Simulation summary

1. Al$_{3}$InN$_{2}$P$_{2}$ (space group No. 156): r2SCAN meta-GGA (remark: doubtful: the gap is so narrow that the bands may be crossed or inverted) computed minimum direct band gap 0.018 eV
2. Ga$_{2}$InSc$_{3}$N$_{6}$ (space group No. 156): DFT-LDA computed minimum direct band gap 0.949 eV
3. Sc6S2Se2Te5 (space group C2/m): OFR2 computed minimum direct band gap 0.854 eV
4. Mg2Cd3S4Se (space group R3m): GGA-PBEsol computed minimum direct band gap 1.115 eV
5. LaRbKSbSe$_{4}$ (space group No. 10): MS-B86bl computed minimum direct band gap 1.597 eV
6. Si2N2O (space group Cmc21): B3PW91 computed minimum direct band gap 7.009 eV
7. Ga$_{2}$Cu$_{2}$SeTe$_{3}$ (space group No. 5), ε$_{biax}$ = -2.4% in the (001) plane: DD-r²SCANH computed minimum direct band gap 1.258 eV
8. In$_{2}$Mg$_{2}$Se$_{3}$Te$_{2}$ (space group No. 164): B1WC computed minimum direct band gap 2.040 eV
9. PbCs$_{2}$Cl$_{5}$Br (space group No. 107): HSE06 hybrid DFT computed minimum direct band gap 2.139 eV
10. InLi$_{2}$RbBr$_{5}$Cl (space group No. 1), P = 1 GPa: mTASK computed minimum direct band gap 4.663 eV
11. Ga$_{2}$B$_{3}$P$_{5}$ (space group No. 44): HSE06 hybrid DFT computed minimum direct band gap 0.886 eV, hole eff. mass (directional harmonic avg.) 0.344 m_e
12. LiIO3 (space group Pmn21): evGW0@r²SCAN computed minimum direct band gap 5.033 eV, optical transition energy (median) 8.981 eV
13. AlInN$_{2}$ (space group No. 115), P = 6 GPa: GW (G₀W₀@PBE) computed minimum direct band gap 2.305 eV; vs measured: Al0.5In0.5N (alloy, wurtzite, P63mc): optical gap = 2.56 eV (film, sputtered on sapphire, degenerate n-type 10^20-10^21 cm-3, Burstein-Moss shifted)
14. CdAsO2Cl (space group P21/m), on the lattice of CdSbO2Cl: PBE0 computed minimum direct band gap 4.189 eV
15. Hf$_{3}$Ba$_{4}$O$_{10}$ (space group No. 139): OFR2 computed minimum direct band gap 3.826 eV
16. ZrTl$_{2}$Cl$_{4}$IBr (space group No. 8), ε$_{biax}$ = +3% in the (001) plane: DD-r²SCANH computed minimum direct band gap 4.705 eV
17. BaCa3MgTe5 (space group Cm): HSE06 hybrid DFT computed minimum direct band gap 2.767 eV, hole eff. mass (directional harmonic avg.) 0.342 m_e
18. wurtzite-stannite CdCu$_{2}$SiS$_{4}$, +0.75% axial strain in the [010] direction: GW (G₀W₀@r²SCAN) (remark: doubtful: the differences between the cells may be largely numerical noise or rounding) computed minimum direct band gap 1.910 eV; vs measured: unstrained CdCu2SiS4 (orthorhombic, Pmn21): band gap = 2.45 eV
19. Zn$_{3}$MgO$_{4}$ (space group No. 65), -3.6% axial strain in the [100] direction: HLE17 computed minimum direct band gap 2.738 eV; vs measured: Mg0.25Zn0.75O (alloy, wurtzite, P63mc): band gap = 3.8 eV (film, 300 K, optical absorption)
20. Ag2AuTlTiTe4 (space group P-42m): TPSS computed minimum direct band gap 1.264 eV
21. PdRb$_{2}$F$_{6}$ (space group No. 164): vdW-DF2 computed minimum direct band gap 1.844 eV
22. LaCaNaF$_{6}$ (space group No. 143), (0001) biaxial strain, ε$_{∥}$ = -3%, ε$_{⊥}$ = 0: HSE06 hybrid DFT computed minimum direct band gap 10.03 eV
23. Mg4Bi2AsPO12 (space group Amm2), at 3 GPa: M06-SX computed minimum direct band gap 5.410 eV
24. AlPbO3 (space group P-31m), +1% uniaxial strain along [11-20], other dimensions held: GGA-PBEsol (remark: doubtful: the gap is so narrow that the bands may be crossed or inverted) computed minimum direct band gap 0.122 eV
25. Ba4CaTe5 (space group I4/mmm), +2.4% biaxial strain in the (110) plane: PBE0 computed minimum direct band gap 2.993 eV, E$_{strain}$ 10.99 meV per atom, average in-plane normal stress (+ tensile, − compressive) 1.647 GPa
26. Mg$_{2}$STe (space group No. 160): GGA-PBEsol computed minimum direct band gap 1.377 eV
27. CuPN2 (space group I-42d): HSE06 hybrid DFT computed minimum direct band gap 3.686 eV
28. LaAuO2 (space group R-3m), at 4 GPa: TM computed minimum direct band gap 2.512 eV
29. BaSr$_{4}$S$_{5}$ (space group No. 139): HSE06 hybrid DFT computed minimum direct band gap 3.352 eV
30. InScY$_{2}$N$_{4}$ (space group No. 139), P = 9 GPa: GGA-PBEsol computed minimum direct band gap 0.674 eV
31. RaCaSe2 (space group R-3m): HSE06 hybrid DFT computed minimum direct band gap 3.324 eV
32. K2NiF4-type SnBa$_{2}$O$_{4}$: GLLB-SC computed minimum direct band gap 5.664 eV